First-principles data

| compound | symmetry | case | functional | remark | result | experimental value |
|---|---|---|---|---|---|---|
| HgCd5Se5Te | Cm, #8 | - | PET-MAD-S 1.6 (machine-learned potential) | without LO-TO splitting | highest phonon wavenumber at q = 0 (without LO–TO splitting) 186 cm⁻¹ | - |
| Li3Bi2PS6 | P-3m1, #164 | - | PBE | - | average volume per atom 20.0 Å³/atom | - |
| BiMnS3 | C2/m, #12 | - | HSE06 | - | calculated bandgap 0.54 eV | - |
| marcasite-type RuP2 | - | - | PET-MAD-S 1.6+D3(BJ) (machine-learned potential) | - | average volume per atom 14.3 Å³/atom | volume 14.42 Å³/atom (diffraction) |
| Cd7SSe2Te4 | Cm, #8 | +1.6% (001) biaxial strain | PBE | - | lattice parameter along the a axis 32.90 angstrom; length of lattice vector b 4.601 angstrom; cell length c 6.237 angstrom; volumetric mass density 5.334 g/cc; mean NN distance 2.716 angstrom; d_min(S–first shell) 2.585 angstrom | - |
| TiReSe4 | - | sheet | vdW-DF2 | - | DOS near EF (about ±0.2 eV) 0.392 states/eV per atom | - |
| zinc-blende HfC | F-43m, #216 | - | PBE0@PBE | doubtful: the step to a band edge, which was taken from another method's bands, may not hold here | calculated lowest direct band-gap energy E_dir 1.492 eV | - |
| HfSn3Se8 | P-3m1, #164 | -3.6% (0001) biaxial strain | PBE+D3(BJ) | - | strain energy per atom 25.53 meV/atom; average in-plane normal stress (+ tensile, − compressive) -4.734 GPa | - |